calcite-type InBO3 [R-3c] by PET-OMAD-S (machine-learned potential) -> volume 11 A^3/atom [lab value: volume 10.36 Å³/atom (296 K, diffraction)]
corundum-type In2O3 [R-3c] by LDA -> volume 12 A^3/atom [lab value: volume 12.61 Å³/atom (diffraction)]
Ag8 S1 [Immm], started as Imm2 by LDA -> volume 18 A^3/atom
Hg4S2SeTe [P3m1] by Stillinger-Weber (force field) -> volume 28 A^3/atom
Ge1 Na2 O3 [Cmc21] by r2SCAN -> volume 14 A^3/atom [lab value: volume 13.83 Å³/atom (diffraction)]
Ag2Li4BiSb [P4/nmm], +1% uniaxial strain along [100] by PET-OMat-S (machine-learned potential) -> volume 19 A^3/atom
O1 Zn1, -1.5% biaxial strain in the (11-20) plane by PET-OMAD-S (machine-learned potential) -> volume 12 A^3/atom [lab value: unstrained O1 Zn1 (P63mc): volume 11.90 Å³/atom (293 K, diffraction)]
Mn1 Si2 Sr1 [I4/mmm], at 4 GPa by PBE -> volume 20 A^3/atom
Pb6S3Se2Te [P4/mmm], at 1 GPa by PET-OMAD-S (machine-learned potential) -> volume 28 A^3/atom
cubic SrZrO3 by PBE -> volume 15 A^3/atom [lab value: SrZrO3 (Pnma): volume 13.79 Å³/atom (diffraction)]
InBNAs [Pmm2] by PBEsol -> volume 16 A^3/atom
Nb1 O5 Ta1 [C2/m] by CHGNet 0.3.0 (machine-learned potential) -> volume 14 A^3/atom